Computed values

| Crystal | Space group | System | observed | Functional | Heat of formation [eV per atom] |
|---|---|---|---|---|---|
| WNiP<sub>2</sub> | Pmn2<sub>1</sub> | - | - | r²SCAN | -0.41 |
| PaB<sub>2</sub>C | R-3m | - | - | r²SCAN | -0.56 |
| K<sub>2</sub>Ba<sub>3</sub>F<sub>8</sub> | P-3m1 | - | - | r2SCAN+rVV10 | -3.79 |
| Ni<sub>12</sub>Au<sub>2</sub>HgSn<sub>5</sub> | Fmm2 | - | - | r2SCAN+rVV10 | -0.10 |
| Mg<sub>2</sub>ZnTe<sub>3</sub>O<sub>12</sub> | P-31m | - | - | HSE | -1.40 |
| Th<sub>2</sub>O<sub>3</sub>Te | P4/nmm | - | - | r2SCAN+rVV10 | -3.58 |
| CaV<sub>2</sub>O<sub>6</sub> | I4/mmm | - | CaV2O6 (C2/m): formation enthalpy = -2329 kJ/mol (298 K, Kubaschewski's thermochemical tables) | r2SCAN+rVV10 | -2.72 |
| Ta<sub>5</sub>S | P4/nmm | - | - | r2SCAN+rVV10 | -0.36 |
| ScB<sub>3</sub>C<sub>3</sub> | P-62m | - | - | r²SCAN | -0.36 |
| Ba<sub>2</sub>Ru<sub>3</sub>O<sub>10</sub> | C2/m | - | - | r²SCAN | -1.70 |
| Li2Mg3SnP4 | I-42m | no spin | - | r²SCAN | -0.68 |
| LaAlF<sub>6</sub> | R-3m | - | - | HSEsol | -4.04 |
| BaCN<sub>2</sub> | R-3m | - | BaCN2 (phase not stated): formation enthalpy = -63.6 kcal/mol, or -0.689 eV/atom (298 K) | r²SCAN | -0.93 |
| NaLiLa4Co2O12 | P21/c | - | - | r²SCAN | -2.53 |
| Y<sub>2</sub>UZrN<sub>5</sub>H | P1 | - | - | r²SCAN | -1.55 |
| Mg<sub>3</sub>Ga<sub>10</sub>Ge<sub>3</sub>P<sub>16</sub> | P-43n | - | - | r²SCAN | -0.47 |
| TiV2Tc2 | R-3m | - | - | r²SCAN | -0.44 |
| Bi<sub>6</sub>Ti<sub>4</sub>O<sub>17</sub> | P1 | - | - | r²SCAN | -2.21 |
| TiV<sub>4</sub>Ge<sub>3</sub> | I4/mcm | - | - | r²SCAN | -0.44 |
| NaNbO<sub>3</sub> | P-1 | - | NaNbO3 (Pbcm): formation enthalpy = -1315.9 kJ/mol (298 K) | r²SCAN | -2.68 |
| Pb<sub>8</sub>Cd(BO<sub>3</sub>)<sub>6</sub> | R-3 | - | - | r²SCAN | -1.91 |
| Zr<sub>4</sub>C<sub>3</sub>N | Pm-3m | - | - | r²SCAN | -1.28 |
| Cs<sub>4</sub>MgS<sub>3</sub> | P-1 | - | - | r2SCAN+rVV10 | -1.43 |
| Ca<sub>4</sub>MgTe<sub>3</sub>Se<sub>2</sub> | C2/m | - | - | r²SCAN | -1.85 |